DFT results

Q: What does DD-RSH-CAM give for MgAlSbTe (No. 8)?
A: The calculated band gap is 2.1 eV.

Q: What does MS-B86bl give for TaMoSe4 (No. 12)?
A: The density of states within about 0.4 eV of the Fermi level is 0.510 states/eV per atom.

Task: estimate the r2SCAN meta-GGA result for neutral carbon at an interstitial site in Hf2Pt9Pd (No. 123) (24-atom supercell) (remark: doubtful).
Answer: density of states within about 0.4 eV of the Fermi level 0.521 states/eV per atom

Task: estimate the r²SCAN+SOC result for a neutral gold-on-gallium antisite defect in Sr2Au3Ga (No. 25) (24-atom supercell, elemental reference states) (remark: doubtful: it includes the strain energy of another functional's geometry).
Answer: formation energy -0.1 eV

Q: What does HSE06 hybrid DFT give for substitutional sodium on the bismuth site in Bi2Si3O9 (No. 176) (1 of 4 replaced)?
A: The calculated widest gap near the Fermi level is 2.645 eV and the calculated gap between filled and empty levels is 2.094 eV.

Task: estimate the HSE06 hybrid DFT result for a (001)-oriented Ti2TaCo3 surface (No. 74) (17.6 Å thick film) (remark: doubtful: it includes the strain energy of another functional's geometry).
Answer: surface energy 2.6 J/m2

Task: estimate the r²SCAN+D3(BJ)-ATM result for Cd2Zn2Se3Te (No. 6).
Answer: calculated widest gap near the Fermi level 0.884 eV and calculated gap between filled and empty levels 0.884 eV

Task: estimate the r²SCAN+D3(BJ) result for a two-dimensional structure of GaAlSe3 (No. 12) (2 monolayers).
Answer: hole mass (harmonic mean over directions) 2.484 m_e

Q: What does PET-OMAD-S (machine-learned potential) give for Ga3Al2N2P3 (No. 8) (remark: without LO-TO splitting)?
A: The highest zone-center phonon is 641 cm-1.

Q: What does PET-MAD-S 1.6 (machine-learned potential) give for Ti5MoCu2 (No. 139)?
A: The volume is 15 Å³/atom.

Task: estimate the PET-OMat-S (machine-learned potential) result for a neutral vacancy on the copper sublattice in Ca2Cu3Ge (No. 194) (36-atom supercell, elemental reference states).
Answer: formation energy 0.9 eV

Q: What does DFT (PBEsol) give for Pd10ZnCuBi2 (No. 139)?
A: The calculated band gap is 0.0 eV.

Q: What does PBE0 give for GaAl6P2As5 (R3m)?
A: The calculated widest gap near the Fermi level is 2.617 eV and the calculated gap between filled and empty levels is 2.617 eV.

Task: estimate the r²SCAN+D3(BJ) result for a two-dimensional structure of FeTaTe3 (No. 11) (2 monolayers).
Answer: work function 4.9 eV

Experiment gives Mg2GeO4 (spinel, Fd-3m) an optical gap of 5.1 eV (film, spectroscopic ellipsometry).
Task: estimate the DD-r²SCANH result for γ-magnesium orthogermanate.
Answer: calculated widest gap near the Fermi level 7.062 eV and calculated gap between filled and empty levels 7.062 eV

Q: What does TM give for Y8CN3 (R-3m)?
A: The density of states within about 0.4 eV of the Fermi level is 0.749 states/eV per atom.

Q: What does r2SCAN meta-GGA give for a neutral iron-on-magnesium antisite defect in MgLa2FeO6 (No. 148) (40-atom supercell)?
A: The density of states within about 0.4 eV of the Fermi level is 0.190 states/eV per atom, the spin polarisation near the Fermi level is 32.98 %, the net spin moment of the cell is 21.98 μB and the largest spin moment on one atom is 3.961 μB.

Task: estimate the N12 result for substitutional iridium on the magnesium site (4-fold site) in Mg2SiO4 (magnesium orthosilicate) (No. 36) (1 of 12 replaced) (remark: doubtful: it includes the strain energy of another functional's geometry).
Answer: substitution energy 7.5 eV

Q: What does DFT (PBEsol) give for CaCo2B2N (No. 139)?
A: The lowest optical phonon at the zone centre (negative if imaginary) is 190.0 cm⁻¹.

Q: What does HSE06 hybrid DFT give for Ba5Bi2O2 (No. 12)?
A: The volume is 35 Å³/atom.

Q: What does HISS give for the (11-20) surface of InAl3PAs3 (R3m) (6.1 Å film)?
A: The ionization potential is 6.1 eV.

Q: What does r²SCAN+SOC give for Y2AuZn7 (P-4m2)?
A: The density of states within about 0.4 eV of the Fermi level is 0.496 states/eV per atom.

Q: What does DFT (PBEsol) give for the (100) surface of InTaO4 (Cmmm) (13.5 Å film)?
A: The calculated smallest direct gap is 0.984 eV.

Task: estimate the BEEF-vdW result for a (110)-oriented Zr2TiAu surface (No. 123) (8.8 Å thick film).
Answer: calculated band gap 0.0 eV

Q: What does r2SCAN meta-GGA give for a neutral aluminum-on-hafnium antisite defect (12-fold site) in Hf6MoAl (No. 12) (32-atom supercell)?
A: The mean outward shift of the defect site's first shell of neighbours is -0.021 Å and the largest shift of a host atom is 0.060 Å.

Experiment gives SrRuO3 (Pnma) an ordered moment of 1.4 μB (for Ru, neutron powder diffraction).
Q: What does DFT (PBEsol) give for cubic SRO?
A: The density of states within about 0.4 eV of the Fermi level is 0.621 states/eV per atom, the spin polarisation near the Fermi level is 2.76 % and the largest spin moment on one atom is 0.822 μB.

Task: estimate the HSE06 hybrid DFT result for a (11-20)-oriented SrCu surface (No. 166) (8.5 Å thick film) (remark: doubtful: it includes the strain energy of another functional's geometry).
Answer: surface energy 0.6 J/m2

Q: What does DFT (PBEsol) give for a (010)-oriented Tl4InI5 surface (No. 71) (10.3 Å thick film)?
A: The ionization potential is 5.0 eV.

Task: estimate the HSE06 hybrid DFT result for Y substituting for La (next to 6 Te) in La4Te3S (R-3m) (1 in 16) (remark: doubtful: it includes the strain energy of another functional's geometry).
Answer: substitution energy 0.5 eV

Task: estimate the HISS result for a thin film exposing the (110) face of ordered Mg0.5Zn0.5Te (thickness of about 11 Å, with substitution of the outermost Te by S).
Answer: electron affinity 3.4 eV

Q: What does r2SCAN meta-GGA give for a (11-20)-oriented Nb2CSb surface (No. 166) (11.4 Å thick film)?
A: The work function is 4.0 eV.

Q: What does BEEF-vdW give for the (10-10) surface of Zr3IrGa5 (P-62m) (17.2 Å film)?
A: The calculated band gap is 0.0 eV.